Simulation summary

| crystal | symmetry | system | experiment | functional | remark | result |
|---|---|---|---|---|---|---|
| monoclinic InSbS₄ | P2/m | - | - | HSE06+D3 | without LO-TO splitting | highest Γ-point phonon frequency 359 cm^-1 |
| Ruddlesden–Popper K₂SrTa₂O₇ | - | - | band gap = 3.8 eV (powder, diffuse reflectance) | r2SCAN | - | theoretical E_gap 2.61 eV |
| hexagonal CuF₃ | P6₃22 | -3% (101̄0) biaxial strain, out-of-plane dimension fixed | - | HSE06 | - | theoretical E_gap 0.43 eV |
| hexagonal BaAg₂Al₃ | P6/mmm | - | - | r2SCAN+D3(BJ)-ATM | - | atomic volume 21.2 Å3/atom |
| cubic TiIrZnAl | F4̄3m | - | - | r2SCAN | - | theoretical E_gap 0.42 eV |
| monoclinic K₂ZnZrS₄ | P2/m | - | - | r2SCAN | - | formation energy per atom -1.47 eV per atom |
| tetragonal CsRbGeCl₄ | I4mm | uniaxial [110] strain of -1% | - | PET-MAD-S 1.6 (machine-learned potential) | without LO-TO splitting | highest Γ-point phonon frequency 200 cm^-1 |
| monoclinic ordered Cd₀.₂₅Hg₀.₇₅Te₀.₇₅Se₀.₂₅ | Cm | - | - | r2SCAN | - | mass per unit volume 7.212 g cm⁻³; average nearest-neighbor distance 2.744 Å; lattice parameter a 9.157 Å; unit-cell edge length b 9.150 Å; c 7.918 Å; β (conventional cell) 125.3 ° |
| tetragonal Sr₂PtH₄ | I4/mmm | - | - | r2SCAN+SOC | - | atomic volume 14.7 Å3/atom |
| orthorhombic CsLi₂Bi | Pmmn | - | - | rMS-RPBEl | - | atomic volume 35.7 Å3/atom |
| tetragonal MnSiAl | P4₂/mmc | - | - | HSE06 | doubtful | compression modulus 32 GPa |
| monoclinic Li₂AlCoO₄ | P2/m | - | - | HSE06 | - | atomic volume 7.9 Å3/atom |
| tetragonal ordered Mg₀.₂Zn₀.₈S | I4̄m2 | - | - | PET-MAD-S 1.6 (machine-learned potential) | - | G_VRH 30.74 GPa; Young's modulus (Voigt–Reuss–Hill average) 80.71 GPa; elastic constant C11 122.1 GPa; elastic constant C12 33.20 GPa; elastic constant C13 59.49 GPa; elastic constant C33 98.05 GPa |
| tetragonal Au₃Zn | I4/mmm | - | - | r2SCAN | - | mass per unit volume 16.33 g cm⁻³; average nearest-neighbor distance 2.838 Å; lattice parameter a 4.013 Å; c 8.287 Å; mean distance d_avg of the 12 nearest atoms from the Au site 2.869 Å |
| monoclinic Rb₂ZrClI₃Br₂ | Cm | uniaxial ε_[001] = +3%, ε⊥ = 0 | - | LDA | - | theoretical smallest valence-to-conduction band gap at the same k-point 1.782 eV |
| trigonal NaGeO₆I | P312 | - | - | r2SCAN | - | atomic volume 12.5 Å3/atom |
| Cu2Zn4GeSi | P-6m2 | on the lattice of Rh2Zn4GeSi | - | PBEsol | - | N(E) within ~0.2 eV of EF 0.313 states/eV per atom |
| zinc-blende InSb | F-43m | +1.2% uniaxial strain along [001] | unstrained InSb (F-43m): volume = 33.98 Å³/atom (diffraction) | PET-OMat-S (machine-learned potential) | - | atomic volume 36.6 Å3/atom |
| orthorhombic CaCuZn | Imma | - | - | r2SCAN | - | atomic volume 18.3 Å3/atom |
| FrK2I2Br | Cm | - | - | TM | - | formation energy per atom -1.75 eV per atom |
| trigonal SrLaAl₂Si₂ | P3̄m1 | - | - | HSE06 | - | N(E) within ~0.2 eV of EF 0.381 states/eV per atom; G_VRH 51.55 GPa; Young's modulus (Voigt–Reuss–Hill average) 122.9 GPa; elastic constant C11 165.9 GPa; elastic constant C12 44.84 GPa; elastic constant C13 32.67 GPa |
| hexagonal LaInO₃ | P6₃/mmc | uniaxial [112̄0] strain of -1% | - | HSE06 | - | theoretical smallest valence-to-conduction band gap at the same k-point 3.983 eV; elastic strain energy 0.693 meV atom⁻¹; tension-positive uniaxial stress -1.425 GPa |
| Cu2CdGeSe3Te | Cm | +1% uniaxial strain along [010] | - | GW (G0W0 from r2SCAN) | doubtful: the step to a band edge, which was taken from another method's bands, may not hold here | theoretical E_gap 0.27 eV |
| In2P2S2Te5Se | P1 | +1% uniaxial strain along [010] | - | r2SCAN | doubtful | static dielectric constant κ 12.6 |
| tetragonal Y₂HfP₃ | I4/mmm | - | - | PBEsol | doubtful: it relaxed to a cell whose proportions differ from the given one's by over 8% | atomic volume 20.2 Å3/atom |
| Bi2OS2 | P4/nmm | +3% biaxial strain in the (110) plane | - | rVV10 | without LO-TO splitting | highest Γ-point phonon frequency 432 cm^-1 |
| Nb3W4Mo | P4/mmm | - | - | HSE06 | doubtful: it includes the strain energy of another functional's geometry | formation energy per atom -0.05 eV per atom |
| tetragonal Zr₃AuZn₂ | P4mm | - | - | r2SCAN | - | phonon-induced electrical resistivity parallel to the basal plane at 300 K 43.23 uOhm cm; c-axis ρe-ph at 300 K 264.5 uOhm cm; total EPC strength λ 0.336; average distance an electron travels between collisions at 300 K 4.715 nm |
| tetragonal ordered Pt₂Ge₀.₅Si₀.₅ | P4/mmm | - | - | PBEsol | - | lowest zone-center optical phonon frequency (negative if imaginary) 76.09 cm^-1 |
| monoclinic ordered Rb₀.₅Cs₀.₂₅K₀.₂₅AgSe | C2/m | - | - | r2SCAN | - | formation energy per atom -0.81 eV per atom |
| monoclinic HgPb₂ICl₃ | Cm | - | - | PBEsol | - | atomic volume 35.7 Å3/atom |
| KNa2LaI6 | R3 | +1.5% biaxial strain in the (0001) plane | - | r2SCAN+D3(BJ) | without LO-TO splitting | highest Γ-point phonon frequency 150 cm^-1 |